Within LAK, anti-CdI2-type dititanium oxide (No. 164) (under 6 GPa pressure) is found to have a DOS within ~0.2 eV of EF of 0.304 states/eV per atom and a Fermi velocity averaged over the Fermi surface of 4.256 10⁵ m/s.
NiCu2 (I4/mmm) (+1.6% biaxial strain in the (001) plane) was studied in DFT-r2SCAN, where its atomic volume equals 11 Å³/atom.
Within DFT-PBEsol, TiO2 (P3221) is found to have a unit cell dimension a of 5.713 angstrom, a lattice parameter c of 6.274 angstrom, a density ρ of 2.244 g cm⁻³, an average nearest-neighbor distance ⟨dNN⟩ of 1.808 angstrom, a minimum distance from Ti to its nearest neighbors of 1.808 angstrom and a largest Ti–ligand distance in the first coordination shell of 1.808 angstrom. As measured, TiO2 (rutile, P42/mnm) has a density of 4.1 g/cm³ (powder).
A freestanding sheet of HfVS4 (+1.6% in-plane uniaxial strain perpendicular to the shortest lattice vector) was studied in r²SCAN+rVV10, where its DOS within ~0.2 eV of EF equals 0.295 states/eV per atom, its spin polarization near the Fermi level equals 92.82 % and its largest local magnetic moment (spin contribution) equals 1.251 μB.
Within WC, TiNbCo6 (No. 123) ((001) biaxial strain, ε = +1.5%) is found to have a DOS within ~0.2 eV of EF of 1.145 states/eV per atom.
TaWSe4 (No. 187) (-1% axial strain in the [11-20] direction) was studied in PBE+D3(BJ), where its DOS within ~0.2 eV of EF equals 0.437 states/eV per atom, its strain energy equals 1.132 meV atom⁻¹ and its uniaxial stress (tension positive) equals -1.703 GPa.
L10 iron platinum was studied in DFT-r2SCAN, where its DOS within ~0.2 eV of EF equals 0.613 states/eV per atom, its spin polarization near the Fermi level equals -54.70 % and its largest local magnetic moment (spin contribution) equals 3.239 μB. In experiments on it, the ordered moment is 2.8 μB (for Fe, by neutron diffraction, on a bulk sample).
A sheet of PbBi2Se4 (+3% uniaxial strain in its plane, at right angles to a shortest lattice vector, other dimensions held) was studied in WC, where its CBM depth below vacuum equals 5.3 eV.
TiSiC2 (R3m) (+2% uniaxial strain along [0001], other dimensions held) was studied in DFT-PBE, where its frequency of the lowest Γ-point optical mode (negative values denote imaginary frequencies) equals 169.4 cm^-1.
Ni2AgCuAl2 (No. 38) was studied in DFT-PBEsol, where its formation energy equals -0.1 eV per atom.
Y2Zr3Al3 (Amm2) was studied in DFT-PBE, where its atomic volume equals 23 Å³/atom.
Hf4CN2 (Cmme) (+1.6% biaxial strain in the (001) plane) was studied in DFT-PBEsol, where its computed band-gap energy equals 0.0 eV.
Within DFT-PBEsol, FeCoNi2 (No. 25) is found to have a largest Co–ligand distance in the first coordination shell of 2.471 angstrom.
Within PBE+D3(BJ), RbNaSe (F-43m) is found to have a computed band-gap energy of 1.8 eV.
Ga3AlN4 (P3m1) was studied in GLLB-SC, where its computed Eg (direct) equals 3.605 eV. In the lab, Ga3AlN4 (alloy, P63mc) shows a band gap of 3.95 eV (film, 106 nm, 300 K, spectroscopic ellipsometry).
Within HSE06@PBE, ordered Ga0.75Al0.25P (No. 38) (under 1.5 GPa pressure) is found to have a computed band-gap energy of 2.2 eV.
ordered Sb0.5PAs0.5Ga (No. 44) was studied in DFT-PBE, where its largest P–ligand distance in the first coordination shell equals 2.381 angstrom.
Within PBE+D3(BJ), B4N3P (No. 187) (remark: doubtful: the gap is so narrow that the bands may be inverted) is found to have a hole conductivity effective mass (directional harmonic mean) of 0.062 m_0.
ordered Y3Sc0.5Al0.5N4 (No. 12) was studied in mBJ, where its hole conductivity effective mass (directional harmonic mean) equals 0.465 m_0.
ordered Ta0.75Nb0.25C (No. 12) ((001) biaxial strain, ε = +1%) was studied in DFT-r2SCAN, where its unit cell dimension a equals 10.59 angstrom, its cell length b equals 3.191 angstrom, its lattice parameter c equals 5.449 angstrom, its density ρ equals 12.52 g cm⁻³, its average nearest-neighbor distance ⟨dNN⟩ equals 2.229 angstrom and its minimum distance from Ta to its nearest neighbors equals 2.223 angstrom.
Within vdW-DF-cx, ordered Ta0.5Nb0.5N (No. 187) is found to have a formation energy of -1.5 eV per atom.
Ru8GeSi7 (R3) was studied in MACE-MPA-0 (machine-learned potential), where its bulk modulus K equals 181 GPa.
Within MACE-MPA-0 (machine-learned potential), T-phase silver niobate is found to have an atomic volume of 13 Å³/atom. In experiments on AgNbO3 (Pbcm), the volume is 12.15 Å³/atom (292 K, diffraction).
A freestanding sheet of NiClI (biaxial in-plane strain ε = +1.2%) was studied in DFT-PBE (remark: doubtful), where its CBM depth below vacuum equals 4.5 eV.
W2MoO9 (No. 65) ((001) biaxial strain, ε = -1%) was studied in MACE-MPA-0 (machine-learned potential), where its strain energy equals 4.072 meV atom⁻¹ and its mean in-plane stress σ∥ (positive = tensile) equals -4.252 GPa.
ordered Ba0.5Ca0.5MnBi2 (No. 99) ((100) biaxial strain, ε = +2%) was studied in WC (remark: not the ground state), where its computed band-gap energy equals 0.0 eV.
ordered In0.25Ga0.75BO3 (No. 155) ((0001) biaxial strain, ε = -2.4%) was studied in DFT-PBE (remark: doubtful), where its strain energy equals 16.89 meV atom⁻¹.
Within DFT-PBE, ordered In0.5Ga0.5P0.5As0.5 (No. 160) ((0001) biaxial strain, ε = -2%) is found to have a strain energy of 8.907 meV atom⁻¹ and a mean in-plane stress σ∥ (positive = tensile) of -2.875 GPa.
Pd3Fe (R-3m) (on the lattice of Ni3Fe) was studied in revTPSS, where its DOS within ~0.2 eV of EF equals 0.878 states/eV per atom, its Fermi velocity averaged over the Fermi surface equals 4.516 10⁵ m/s, its spin polarization near the Fermi level equals 7.16 % and its largest local magnetic moment (spin contribution) equals 2.464 μB. When unstrained Pd3Fe (Cu3Au type, Pm-3m) is measured, the ordered moment is 3.1 μB (for Fe, atomically ordered, neutron diffraction).
Within PET-OMat-S (machine-learned potential), hexagonal gallium nitride (biaxially strained by +1.5% in the (0001) plane, cell otherwise fixed) is found to have a strain energy of 7.254 meV atom⁻¹ and a mean in-plane stress σ∥ (positive = tensile) of 6.285 GPa.
Within DFT-PBE, bcc tantalum is found to have a bulk modulus K of 197 GPa. Experimentally, it has a bulk modulus of 191 GPa (bcc).
Nb2CN (No. 123) was studied in PW91 (remark: doubtful), where its DOS within ~0.4 eV of EF equals 0.479 states/eV per atom.